Simulation summary

| Compound | Space group | lab value | Functional | Remark | net spin moment [μB per atom] |
|---|---|---|---|---|---|
| CaRh2Ge2 | I4/mmm | - | LDA | - | 0.00 |
| K3Tl(TeO3)2 | P-3, no. 147 | - | r²SCAN | - | 0.00 |
| TaAu5 | C2/m | - | r²SCAN | - | 0.00 |
| CaCo2Si3 | Cmcm, no. 63 | - | r²SCAN | - | 0.00 |
| RbZn4As3 | P4/mmm, no. 123 | - | r²SCAN | - | 0.00 |
| Ba2TaN3 | C2/c | - | r²SCAN+rVV10 | - | 0.00 |
| Sr10O(PO4)6 | P-6 | - | HSE06 | - | 0.00 |
| Pr7TiNi8Bi8 | F-43m, no. 216 | - | HSE06 | 4f moments left out | 0.00 |
| Hf15ZrO32 | Im-3m | - | r²SCAN | - | 0.00 |
| ZnAlGeAs3 | Cm | - | r²SCAN+rVV10 | - | 0.00 |
| Ba4Ge2Te5Se3 | P1, no. 1 | - | r²SCAN | - | 0.00 |
| Fe2Co3Ge | P-3m1, no. 164 | - | r²SCAN | - | 1.82 |
| KIO4 | I41/a | - | r²SCAN | - | 0.00 |
| Ba24Hf5VO36 | P-1, no. 2 | - | r²SCAN | the magnetic order is undecided | 0.02 |
| LuY15Ag16Se32 | P1 | - | HSE06 | - | 0.00 |
| Heusler ScPt2In | - | - | r²SCAN | - | 0.00 |
| 1T'-TaTe2 | C2/m | - | vdW-DF-cx | - | 0.00 |
| HgAu2SiSe2S2 | C2, no. 5 | - | r²SCAN | - | 0.00 |
| Fe3Sn | Pm-3m | Fe3Sn (P63/mmc): saturation moment per atom 1.7 μB (single crystal, 2 K, SQUID magnetometry) | r²SCAN | - | 1.98 |
| Ag16Hg8NiSi7O32 | P1, no. 1 | - | r²SCAN | - | 0.00 |
| GeW17Se36 | P-6m2, no. 187 | - | r²SCAN+rVV10 | the magnetic order is undecided | 0.04 |
| KRh4Ge6 | I-42m | - | r²SCAN | - | 0.00 |
| LiSr4Si4N8F | P4nc, no. 104 | - | r²SCAN | - | 0.00 |
| Sc3SbTe2 | R-3m, no. 166 | - | PBEsol | - | 0.00 |